DFT results

Experiment gives GaP (F-43m) a shear modulus of 55.3 GPa (isotropic average of measured elastic constants). Experiment gives GaP (zincblende, F-43m) a Young's modulus of 142.9 GPa (isotropic polycrystal average). According to r²SCAN, wurtzite GaP [P6₃mc] has a Voigt–Reuss–Hill shear modulus of 58.25 GPa, an aggregate Young's modulus Y (VRH) of 143.2 GPa, a C11 of 173.6 GPa, a C12 of 54.30 GPa and a C13 of 35.44 GPa.

At the MACE-MPA-0 (machine-learned potential) level, Ga2AlN2As [P3m1] (remark: without LO-TO splitting) shows a highest Γ-point phonon frequency of 595 cm^-1.

Experiment gives TiFe (Pm-3m) a volume of 13.18 Å³/atom (diffraction). According to EAM (force field), TiFe [Pm-3m] has a volume per atom of 14.1 Å^3/atom.

At the GGA-PBEsol level, Na₂Ag₃Cl₅ [C2/m] (-1% biaxial strain in the (100) plane) shows an a-axis lattice constant of 13.03 Å, a b-axis lattice constant of 3.886 Å, a unit-cell edge length c of 9.314 Å, a density of 4.393 g cm⁻³, a mean nearest-neighbour distance of 2.728 Å and a minimum first-shell distance around Na of 2.758 Å.

Experiment gives ZrO2 (P42/nmc) a band gap of 5.8 eV (tetragonal). At the PBE+U level, t-ZrO₂ shows a calculated bandgap of 4.06 eV.

At the BLYP level, CaOsS3 [Pm-3m] shows a volume per atom of 22.2 Å^3/atom.

According to DFT-LDA, a two-dimensional structure of ZrSnS₂Se₂ (remark: doubtful) has a work function φ of 6.22 eV.

At the GGA-PBEsol level, monoclinic Cd₃TeO₆ (+1% biaxial strain in the (001) plane) shows an effective mass of electrons of 0.16 m₀.

According to PBE+U, PrMn₃B₄O₁₂ [R32] has a volume per atom of 10.7 Å^3/atom.

At the HSE06@PBE level, anhydrite II (CaSO₄) (-0.8% uniaxial strain along [100]) shows a calculated bandgap of 8.16 eV.

According to GGA-PBEsol, CuPt-ordered In₂SbAs [R3m] (+2.4% biaxial strain in the (0001) plane, other dimensions held) has an avg. in-plane stress (+ = tension) of 2.438 GPa.

At the r²SCAN+rVV10 level, SnReS2Se2 [P3m1] shows a density of electronic states g(E) within roughly 0.2 eV on either side of the Fermi level of 0.415 states/eV per atom.